{"compound": "Ba2Br2HgS2", "space_group": "C2/m", "method": "HISS+SOC", "atomic volume [Å3/atom]": 38.7}
{"compound": "CaSe2Sn", "space_group": "P4/mmm", "method": "r2SCAN meta-GGA", "atomic volume [Å3/atom]": 26.8}
{"compound": "AgAuInMg", "space_group": "F-43m", "method": "r2SCAN meta-GGA", "atomic volume [Å3/atom]": 18.6}
{"compound": "BeHg2SSe2", "space_group": "P3m1", "method": "r²SCAN+SOC", "atomic volume [Å3/atom]": 23.8}
{"compound": "Br2HfI4Li2", "space_group": "C2/m", "method": "PET-OMat-S (machine-learned potential)", "atomic volume [Å3/atom]": 39.1}
{"compound": "Mg4Se2Te3Zn", "space_group": "I-4m2", "method": "DFT (PBEsol)", "atomic volume [Å3/atom]": 29.3}
{"compound": "Cu2MgOSiTe3", "space_group": "Cm", "method": "DFT-LDA", "atomic volume [Å3/atom]": 21.0}
{"compound": "LuScTi2O7", "space_group": "C2", "method": "SevenNet-0+D3(BJ) (machine-learned potential)", "atomic volume [Å3/atom]": 13.6}
{"compound": "bismuth tribromide", "space_group": "C2/m", "method": "rVV10", "atomic volume [Å3/atom]": 35.6, "measured": "volume = 36.37 Å³/atom (diffraction)"}
{"compound": "Mg2PN3", "space_group": "Cmc21", "system": "+2% biaxial strain in the (100) plane", "method": "TM", "atomic volume [Å3/atom]": 11.0, "measured": "unstrained Mg2PN3 (Cmc21): volume = 10.87 Å³/atom (diffraction)"}
{"compound": "LaSb4Sc4Y3", "space_group": "I4mm", "method": "DFT (PBEsol)", "atomic volume [Å3/atom]": 25.5}
{"compound": "Ca2O6PbZr", "space_group": "R3", "method": "r2SCAN meta-GGA", "atomic volume [Å3/atom]": 13.7}
{"compound": "CaCu2Si", "space_group": "P63/mmc", "method": "r2SCAN meta-GGA", "atomic volume [Å3/atom]": 17.7}
{"compound": "AlO6Sr2Ti", "space_group": "Fm-3m", "method": "OFR2", "atomic volume [Å3/atom]": 11.4}
{"compound": "Al3As2CuTe2", "space_group": "P-4m2", "method": "r2SCAN meta-GGA", "atomic volume [Å3/atom]": 25.0}
{"compound": "WMoRu3Ir3", "space_group": "Amm2", "method": "HISS", "atomic volume [Å3/atom]": 13.8}